According to HSE06, lanthanum magnesium titanate [R-3] has a calculated energy gap of 4.97 eV.
At the r²SCAN level, Cs$_2$Ta$_4$O$_{11}$ [P-3m1] shows a calculated energy gap of 3.30 eV.
According to HSE06, NaSbS2 [Cc] has a calculated energy gap of 1.44 eV. Measurements on NaSbS2 (monoclinic, C2/c) find a band gap of 1.73 eV (powder, 300 K, UV-Vis diffuse reflectance).
At the HSE06 level, lead bismuth oxyiodide [Cmcm] shows a calculated energy gap of 2.76 eV. Experimentally, PbBiO2I (I4/mmm) has an optical gap of 1.92 eV (powder, diffuse reflectance).
According to r²SCAN+U, Li4Fe3MoO8 [C222] has a calculated energy gap of 0.90 eV.
According to r²SCAN, barium zinc diphosphate [C2] has a calculated energy gap of 5.10 eV.
According to GW (G0W0 from r²SCAN), SiAs$_2$S$_5$ [C2] (start: r²SCAN) has a calculated energy gap of 3.99 eV.
According to HSEsol, CZGeSe [I-4] has a calculated energy gap of 1.17 eV. As measured, Cu2ZnGeSe4 (I-4) has a band gap of 1.38 eV (powder, diffuse reflectance).
At the r²SCAN+rVV10 level, Sn$_2$GeTe$_3$ [P-3m1] shows a calculated energy gap of 0.11 eV.
According to HSE06, LiAgBaF$_6$ [I-4] has a calculated energy gap of 2.10 eV.
At the HSE06 level, BaLaFeO4 [I4mm] shows a calculated energy gap of 3.48 eV.
At the HSE06 level, Cs$_2$SF$_6$ [Fm-3m] shows a calculated energy gap of 5.18 eV.
According to HSE06, TaO$_2$I [Cmcm] has a calculated energy gap of 1.52 eV.
According to HSE06, Cs$_4$Pb$_4$Sn$_5$ [I4mm] has a calculated energy gap of 1.80 eV.
According to HSE06, Na$_3$Be$_2$Ge$_3$As [Cmcm] has a calculated energy gap of 0.38 eV.
At the r²SCAN+D3 level, rock-salt copper monoiodide shows a calculated energy gap of 0.00 eV. Measurements on CuI (F-43m) find a band gap of 2.95 eV.
According to r²SCAN, Ti$_4$Ni$_4$Si$_7$ [I4/mmm] has a calculated energy gap of 0.00 eV.
At the HSE06 level, AcIBr$_2$ [P2$_1$/m] shows a calculated energy gap of 4.35 eV.
At the HSE06 level, Cd$_2$As$_2$Te$_5$ [C2] shows a calculated energy gap of 1.51 eV.
According to HSE06, Na2LiBN2 [P42/mnm] has a calculated energy gap of 2.39 eV.
At the DD-r²SCANH with spin-orbit coupling level, Y$_2$Te$_4$O$_{11}$ [C2/c] shows a calculated energy gap of 5.49 eV.
According to r²SCAN+U, CoAs$_2$O$_4$ [P4$_2$/mbc] has a calculated energy gap of 3.00 eV.
At the HSE06+D3 level, 2H-AuAlO$_2$ [P6$_3$/mmc] shows a calculated energy gap of 1.93 eV.
At the HSE06 level, LiTaO$_2$F$_2$ [P4/nmm] shows a calculated energy gap of 3.51 eV.
At the HSE06 level, Mg$_4$SiTe$_2$ [P3m1] shows a calculated energy gap of 1.43 eV.
According to r²SCAN, LiEuP [P6$_3$/mmc] has a calculated energy gap of 0.00 eV.
According to HSE06, LaLiS4Si [I-4, No. 82] has a calculated energy gap of 2.54 eV. In the lab, LaLiS4Si (Ama2) shows a band gap of 3.71 eV.
According to r²SCAN, NaLi$_2$LaBi$_2$ [P-3m1] has a calculated energy gap of 0.52 eV.
According to r²SCAN, Si7P3H13 [R3m] has a calculated energy gap of 3.37 eV.
According to r²SCAN+U, manganous sulfate [I4$_1$/a] has a calculated energy gap of 4.80 eV.
At the HSE06 level, AuSi$_2$P$_3$ [Cc] shows a calculated energy gap of 0.66 eV.
According to HSE06, Hg$_3$O$_2$I [C2/m] has a calculated energy gap of 1.73 eV.